First-principles data

Formula, Space group, Case, Theory, Remark, Result, observed
titanium aluminide, #164, "Nb incorporated on the Ti sublattice, 1 out of 18", PBE, -, "unit cell dimension a 2.957 Å; unit cell dimension c 8.947 Å; ⟨d_NN⟩ (dopant site, 12-fold coordination) 2.902 Å; volumetric strain based on volume per atom 0.208 %", -
HfTaN2, Amm2, "neutral N vacancy (site 1 of 2), 36-atom cell", r2SCAN, -, density of states within about 0.4 eV of the Fermi energy 0.316 states/eV per atom, -
Sn2Ni3Cu, #71, -, PBE, -, density of states within about 0.2 eV of the Fermi energy 0.622 states/eV per atom, -
PtTiSi2, #31, "(010) surface, slab thickness = 5.5 Å", PET-OMat-S (machine-learned potential), -, surface formation energy 1.54 J/m^2, -
ordered AlAs0.5Sb0.5, #160, "(11-20) surface, slab thickness = 4.2 Å", PBEsol+D3(BJ), -, E_vac − E_CBM 3.76 eV, -
strontium manganite, #194, -, PBEsol, not the ground state, maximum atom-resolved spin moment 2.387 Bohr magnetons, "SrMnO3 (cubic perovskite, Pm-3m): ordered moment = 2.6 μB (for Mn)"
ordered NbS1.5Se0.5, #156, "neutral vacancy on the Nb sublattice (next to 3 S and 3 Se), 24-site supercell", PBE, doubtful, density of states within about 0.4 eV of the Fermi energy 0.540 states/eV per atom, -
Sn3S5Se, #8, "atomically thin sheet, number of layers: 1", PBE+D3(BJ), -, formation energy per atom -0.42 eV per atom, -
beta-tin, -, "(100) surface, slab thickness = 14.5 Å", LDA, -, surface formation energy 0.59 J/m^2, "Sn (I41/amd): mean surface energy = 0.685 J/m² (in Sn vapour, wire stretching)"
Cu3Ni2Co, #156, -, LDA, -, density of states within about 0.4 eV of the Fermi energy 0.920 states/eV per atom; spin polarisation in the vicinity of the Fermi level -37.11 %; maximum atom-resolved spin moment 1.538 Bohr magnetons, -
antimony sulfide, #164, "atomically thin sheet, number of layers: 1", r2SCAN+D4, -, ionization potential 5.96 eV, -
Pd2GeSi, P21/m, -, PBEsol, -, unit cell dimension a 5.635 Å; unit cell dimension b 3.489 Å; unit cell dimension c 6.192 Å; crystal density 8.556 g/cm^3; average nearest-neighbor distance 2.451 Å; cell angle beta (conventional cell) 90.04 °, -
titanium dioxide, #62, "(001) surface, slab thickness = 4.5 Å", r2SCAN, -, ionization potential 6.69 eV, "TiO2 (P42/mnm): ionisation energy = 7.36 eV (single crystal, (001) face, photoelectron spectroscopy)"
hafnium silicate, #186, -, HSE06@PBE, -, calculated direct band gap 6.397 eV, -
ordered Ge0.375Si0.625, #25, "Sb incorporated on the Ge sublattice (site 1 of 3), 1 out of 12", PET-OMAD-S (machine-learned potential), -, ΔE_sub 0.83 eV, -
ordered Cd0.2Hg0.2Zn0.6S, #8, "neutral vacancy on the Zn sublattice (site 1 of 3), relative to the pure elements, supercell of 30 atoms", PET-OMat-S+D3(BJ) (machine-learned potential), -, defect formation energy 3.84 eV, -
ordered Sn0.5Ge0.5Se, #26, "atomically thin sheet, thickness of 3 layers", HSE06@PBE, doubtful, ionization potential 5.02 eV, -
Mg3SSe2, I-4m2, "(100) surface, 6.2 Å film", PBEsol, -, surface formation energy 0.57 J/m^2, -
rock-salt YN, Fm-3m, -, r2SCAN, -, calculated E_g 0.60 eV, band gap = 1.5 eV
tetragonal BaNi2As2, I4/mmm, "P substituting for As, 25% P", PW91, -, density of states within about 0.4 eV of the Fermi energy 0.689 states/eV per atom, -
LaBiScAlO6, I-4, -, PBEsol, -, directionally averaged hole effective mass (harmonic mean) 1.199 m0, -
potassium lutetium sulfide, #12, "Bi incorporated on the S sublattice, 1-in-18 doping, with -1.5% equibiaxial strain parallel to (10-10)", r2SCAN, -, total spin magnetic moment of the cell 1 Bohr magnetons; maximum atom-resolved spin moment 0.313 Bohr magnetons, -
AlCdSrSi2, #156, -, PET-OMat-S (machine-learned potential), -, second-order elastic constant C44 16.44 GPa, -
vacancy-ordered double perovskite Rb2SnBr6, Fm-3m, "(111) surface, 12.7 Å film", HSE06, -, E_vac − E_CBM 4.72 eV, -
ScNbS2Se2, P3m1, "neutral Sc vacancy, 24-atom cell, from the pure elements", LDA, doubtful: it includes the strain energy of another functional's geometry, defect formation energy 5.82 eV, -
GaAl4P5, I-4, "(100) surface, 4.3 Å film", PET-OMat-S (machine-learned potential), -, surface formation energy 1.11 J/m^2, -
ilmenite sodium niobate, -, -, revPBE, doubtful: it includes the strain energy of another functional's geometry, formation energy per atom -2.40 eV per atom, "NaNbO3 (Pbcm): formation enthalpy = -1315.9 kJ/mol, or -2.7277 eV/atom (298 K)"
In2AlNAs2, Imm2, -, PBE, -, density of states within about 0.2 eV of the Fermi energy 0.088 states/eV per atom, -
ordered In0.5Al0.5N, #122, "neutral vacancy on the In sublattice, 32-site supercell", r2SCAN+D4, -, total spin magnetic moment of the cell 1 Bohr magnetons; maximum atom-resolved spin moment 0.182 Bohr magnetons, -
tungsten(VI) oxide, #221, -, LDA, -, unit cell dimension a 3.791 Å, a = 3.772 Å (powder)
A-type lanthana, -, -, HSE06@PBE, -, calculated largest energy gap near the Fermi level 5.595 eV; calculated occupied-unoccupied gap 5.595 eV, band gap = 6.0 eV
Mg3CaF8, #221, -, PBE, -, formation energy per atom -3.46 eV per atom, -